{"compound": "InSnSb", "space_group": "P63mc", "system": "-2.4% axial strain in the [0001] direction", "method": "r2SCAN", "lattice constant a [Å]": 4.343, "lattice constant c [Å]": 10.90, "density [g/cm³]": 6.624, "mean distance to the nearest neighbour [Å]": 3.047, "shortest distance from In to its first shell of neighbours [Å]": 3.117, "longest distance from In to its first shell of neighbours [Å]": 3.166}
{"compound": "MgCd2S3", "space_group": "P-3m1", "system": "-1.5% isotropic strain within the (0001) plane", "method": "r2SCAN", "lattice constant a [Å]": 3.744, "lattice constant c [Å]": 9.436, "density [g/cm³]": 5.007, "mean distance to the nearest neighbour [Å]": 2.655, "shortest distance from Mg to its first shell of neighbours [Å]": 2.610, "longest distance from Mg to its first shell of neighbours [Å]": 2.610}
{"compound": "SrCdSn", "space_group": "P63mc", "method": "PBEsol", "lattice constant a [Å]": 4.936, "lattice constant c [Å]": 7.961, "density [g/cm³]": 6.302, "mean distance to the nearest neighbour [Å]": 3.047}
{"compound": "Hf2MnPd", "space_group": "Fm-3m", "method": "PBEsol", "lattice constant a [Å]": 6.403, "density [g/cm³]": 13.11, "mean distance to the nearest neighbour [Å]": 2.773}
{"compound": "ordered InAs0.5Sb0.5", "space_group": "R3m", "method": "r2SCAN", "lattice constant a [Å]": 4.481, "lattice constant c [Å]": 43.92, "density [g/cm³]": 5.563, "mean distance to the nearest neighbour [Å]": 2.709}
{"compound": "In2Sb2S3Se3", "space_group": "R3m", "system": "-2% biaxial strain in the (0001) plane", "method": "r2SCAN+D3(BJ)", "lattice constant a [Å]": 3.856, "lattice constant c [Å]": 56.65, "density [g/cm³]": 5.507, "mean distance to the nearest neighbour [Å]": 2.663, "shortest distance from Sb to its first shell of neighbours [Å]": 2.638, "longest distance from Sb to its first shell of neighbours [Å]": 2.973}
{"compound": "Y2LuAlS6", "space_group": "R3", "method": "r2SCAN", "lattice constant a [Å]": 6.663, "lattice constant c [Å]": 17.62, "density [g/cm³]": 4.206, "mean distance to the nearest neighbour [Å]": 2.523}
{"compound": "ordered In0.5Ga0.5As0.5P0.5", "space_group": "P-4m2", "system": "-0.75% axial strain in the [001] direction", "method": "HSE06", "lattice constant a [Å]": 4.094, "lattice constant c [Å]": 11.54, "density [g/cm³]": 4.985, "mean distance to the nearest neighbour [Å]": 2.477, "shortest distance from P to its first shell of neighbours [Å]": 2.415, "longest distance from P to its first shell of neighbours [Å]": 2.544}
{"compound": "rhombohedral LaAlO3", "space_group": "R-3c", "system": "+2.4% uniaxial strain along [1-100]", "method": "r2SCAN", "lattice constant a [Å]": 5.455, "lattice constant c [Å]": 13.07, "density [g/cm³]": 6.428, "mean distance to the nearest neighbour [Å]": 2.032, "shortest distance from O to its first shell of neighbours [Å]": 1.899, "longest distance from O to its first shell of neighbours [Å]": 1.937, "lab value": "unstrained LaAlO3 (perovskite, R-3c): a = 3.791 Å (298 K, pseudocubic); unstrained LaAlO3 (rhombohedral perovskite, R-3c): density = 6.51 g/cm³"}
{"compound": "AgZn2InO4", "space_group": "I-42m", "system": "-2% axial strain in the [110] direction", "method": "r2SCAN", "lattice constant a [Å]": 4.706, "lattice constant c [Å]": 9.886, "density [g/cm³]": 6.333, "mean distance to the nearest neighbour [Å]": 2.028, "shortest distance from In to its first shell of neighbours [Å]": 2.066, "longest distance from In to its first shell of neighbours [Å]": 2.069}
{"compound": "BaCoSO", "space_group": "P21/m", "method": "HSE06", "lattice constant a [Å]": 3.992, "lattice constant b [Å]": 6.098, "lattice constant c [Å]": 6.703, "density [g/cm³]": 5.208, "mean distance to the nearest neighbour [Å]": 2.283, "β of the conventional cell [°]": 107.3}
{"compound": "Hf6NiGe2", "space_group": "P-62m", "system": "-0.5% axial strain in the [0001] direction", "method": "r2SCAN", "lattice constant a [Å]": 7.490, "lattice constant c [Å]": 3.502, "density [g/cm³]": 12.44, "mean distance to the nearest neighbour [Å]": 2.731, "shortest distance from Hf to its first shell of neighbours [Å]": 2.564, "longest distance from Hf to its first shell of neighbours [Å]": 3.502}
{"compound": "Al6P3AsSb2", "space_group": "P3m1", "system": "+0.5% axial strain in the [0001] direction", "method": "r2SCAN", "lattice constant a [Å]": 4.041, "lattice constant c [Å]": 20.16, "density [g/cm³]": 3.338, "mean distance to the nearest neighbour [Å]": 2.453, "shortest distance from Sb to its first shell of neighbours [Å]": 2.573, "longest distance from Sb to its first shell of neighbours [Å]": 2.672}
{"compound": "CrB-type niobium monoboride", "space_group": "Cmcm", "system": "+0.8% isotropic strain within the (001) plane", "method": "r2SCAN", "lattice constant a [Å]": 3.325, "lattice constant b [Å]": 8.814, "lattice constant c [Å]": 3.154, "density [g/cm³]": 7.454, "mean distance to the nearest neighbour [Å]": 2.147, "shortest distance from B to its first shell of neighbours [Å]": 1.876, "lab value": "NbB (Cmcm): a = 3.297, b = 8.722, c = 3.165 Å (on the paper's own axes); unstrained NbB (δ, orthorhombic, Cmcm): density = 7.57 g/cm³ (theoretical density)"}
{"compound": "K2NaZnF6", "space_group": "I4/m", "method": "PBEsol", "lattice constant a [Å]": 5.848, "lattice constant c [Å]": 8.331, "density [g/cm³]": 3.270, "mean distance to the nearest neighbour [Å]": 2.138}
{"compound": "indium monosulfide (InS)", "space_group": "Pnnm", "system": "+0.5% isotropic strain within the (100) plane", "method": "r2SCAN", "lattice constant a [Å]": 4.653, "lattice constant b [Å]": 10.71, "lattice constant c [Å]": 3.983, "density [g/cm³]": 4.915, "mean distance to the nearest neighbour [Å]": 2.527, "shortest distance from S to its first shell of neighbours [Å]": 2.527, "lab value": "InS (Pnnm): a = 4.443, b = 10.642, c = 3.94 Å (diffraction, on the paper's own axes); unstrained InS (orthorhombic, Pnnm): density = 5.2 g/cm³ (298 K)"}
{"compound": "CuPt-type In0.5Al0.5P", "system": "+1% axial strain in the [0001] direction", "method": "r2SCAN", "lattice constant a [Å]": 4.009, "lattice constant c [Å]": 19.92, "density [g/cm³]": 3.660, "mean distance to the nearest neighbour [Å]": 2.417, "shortest distance from In to its first shell of neighbours [Å]": 2.510, "longest distance from In to its first shell of neighbours [Å]": 2.571}
{"compound": "chalcopyrite copper gallium selenide", "method": "r2SCAN", "lattice constant a [Å]": 5.610, "lattice constant c [Å]": 11.10, "density [g/cm³]": 5.536, "mean distance to the nearest neighbour [Å]": 2.415, "shortest distance from Cu to its first shell of neighbours [Å]": 2.409, "longest distance from Cu to its first shell of neighbours [Å]": 2.409, "lab value": "a = 5.618, c = 11.01 Å (chalcopyrite, 298 K), density = 5.56 g/cm³ (chalcopyrite)"}
{"compound": "BaHBrCl", "space_group": "Pm", "system": "+1% biaxial strain in the (001) plane", "method": "r2SCAN", "lattice constant a [Å]": 5.383, "lattice constant b [Å]": 5.432, "lattice constant c [Å]": 7.520, "density [g/cm³]": 3.832, "mean distance to the nearest neighbour [Å]": 2.530, "shortest distance from Ba to its first shell of neighbours [Å]": 3.258}
{"compound": "WMoRu5Ag", "space_group": "Amm2", "method": "r2SCAN", "lattice constant a [Å]": 4.377, "lattice constant b [Å]": 5.529, "lattice constant c [Å]": 9.467, "density [g/cm³]": 12.94, "mean distance to the nearest neighbour [Å]": 2.674}
{"compound": "LiHgBr3", "space_group": "C2/m", "system": "+0.5% isotropic strain within the (001) plane", "method": "r2SCAN+D3(BJ)", "lattice constant a [Å]": 13.47, "lattice constant b [Å]": 3.985, "lattice constant c [Å]": 10.85, "density [g/cm³]": 5.106, "mean distance to the nearest neighbour [Å]": 2.600, "shortest distance from Li to its first shell of neighbours [Å]": 2.595}
{"compound": "Sc2In2S", "space_group": "R-3m", "system": "-1.5% uniaxial strain along [11-20]", "method": "r2SCAN", "lattice constant a [Å]": 3.527, "lattice constant c [Å]": 31.53, "density [g/cm³]": 5.207, "mean distance to the nearest neighbour [Å]": 2.643, "shortest distance from Sc to its first shell of neighbours [Å]": 2.523, "longest distance from Sc to its first shell of neighbours [Å]": 2.532}
{"compound": "MnCoTe", "space_group": "F-43m", "system": "-1.5% uniaxial strain along [111]", "method": "r2SCAN", "lattice constant a [Å]": 5.834, "density [g/cm³]": 8.079, "mean distance to the nearest neighbour [Å]": 2.505, "shortest distance from Mn to its first shell of neighbours [Å]": 2.503, "longest distance from Mn to its first shell of neighbours [Å]": 2.534, "mean transverse strain [%]": 0.452}
{"compound": "Ti6Ga2As", "space_group": "P-62m", "method": "r2SCAN", "lattice constant a [Å]": 7.014, "lattice constant c [Å]": 3.447, "density [g/cm³]": 5.671, "mean distance to the nearest neighbour [Å]": 2.624}